With r2SCAN, we obtain for Ni₃Sc (P4̄m2) a V/N of 13 A^3/atom.
With r2SCAN, we obtain for the (0 0 1) TaLi₈O₆ surface (P1̄) a surface energy σ of 0.1 J m⁻².
Calculations on a dilute Cu solute in PaB₂ (P6/mmm) with r2SCAN yield a Cu solution enthalpy of 1.67 eV, a solution enthalpy ΔH_sol of Cu at the solid solubility limit of 1.76 eV, a change in supercell volume due to one Cu atom of 9.1 Å³ and an excess of the dissolution enthalpy at saturation over its element-referenced value of 0.08 eV.
With HSE06, we obtain for TiNiF₈ (Pmmn) a theoretical energy band gap of 3.6 eV.
With r2SCAN, we obtain for NbTi₃C₂N₂ (R3̄m) a B0 of 289 GPa.
With HSEsol, we obtain for IrGa₇In₆Ag₁₄O₂₈ (P3̄) a theoretical Eg (with SOC) of 0.94 eV, a mass per unit volume of 7.67 g/cm^3 and a formation energy ΔEcp relative to the most competing phases of 53 meV per atom.
Calculations on MoTaKO₆ (Pnma) with HSE06 yield a net magnetic moment μ of 0.0 Bohr magnetons per atom.
With r2SCAN, we obtain for ZnSr₂AsN (P4/mmm) a mass per unit volume of 5.03 g/cm^3, a formation energy ΔEcp relative to the most competing phases of 161 meV per atom, a cohesive energy of 3.38 eV per atom and a density of states at the Fermi energy of 0.16 per eV per atom.
With r2SCAN+rVV10, we obtain for ordered Mg₀.₅Cd₀.₅Se (I4̄2d) a net magnetic moment μ of 0.0 Bohr magnetons per atom.
With r2SCAN, we obtain for interstitial H in Al₂VTaB₈ (Pmma) a total magnetic moment of the cell with one extra H atom relative to the pristine cell of 0.92 Bohr magnetons.
Calculations on PbRh4O8 (R-3m) with r2SCAN yield an E_form of -0.9 eV per atom.
With r2SCAN+U+rVV10, we obtain for the (1 1 1) orthorhombic CuSrO₂ surface a surface energy σ of 1.0 J m⁻².
Calculations on Cu₃LiGe₂O₆ (C2/m) with HSE06 yield an E_form of -1.4 eV per atom.
Calculations on GaZn₂₃Ni₃₄KGe₅ (Cmmm) with r2SCAN yield a mass per unit volume of 8.69 g/cm^3, a cohesive energy of 3.53 eV per atom and a density of states at the Fermi energy of 0.426 per eV per atom.
Calculations on ZrBa₂Se₂S₂ (Pnma) with HSE06 yield a theoretical energy band gap of 3.0 eV.
Calculations on Ti₉O₁₇ (Cmcm) with r2SCAN yield a V/N of 11 A^3/atom. In experiments on Ti9O17 (P-1), the volume is 10.53 Å³/atom (diffraction).
Calculations on Mo₁₆V₁₆O₈₇Se (R3m) with HSE06 yield a theoretical Eg (with SOC) of 0.89 eV.
With r2SCAN, we obtain for Ni7CuGe2Si2 (Pm) a mass per unit volume of 8.32 g/cm^3, a formation energy ΔEcp relative to the most competing phases of 44 meV per atom, a cohesive energy of 4.80 eV per atom and a density of states at the Fermi energy of 0.44 per eV per atom.
Calculations on Ta₂Hf₂Y₃LaN₁₀ (P1) with r2SCAN yield an elastic shear modulus of 111 GPa and an E of 276 GPa.
Calculations on the (1 0 0) K₃SeF surface (Pnma) with r2SCAN yield a VBM depth below vacuum of 2.6 eV.
Calculations on CeLi₆Na₂O₆ (R3̄) with r2SCAN yield a mass per unit volume of 3.51 g/cm^3 and a cohesive energy of 4.43 eV per atom.
Calculations on the (40-41) surface of Hf9Ta7N24 (R-3) with r2SCAN yield a work function Φ of 5.7 eV.
Calculations on the (2 3 0) GaBe₂PN₄ surface (Pc) with r2SCAN (remark: may be polar) yield a surface energy σ of 1.9 J m⁻².
With r2SCAN, we obtain for the (101̄2) ReNb₁₃TiB₃₀ surface (P6̄m2) a surface energy σ of 2.4 J m⁻².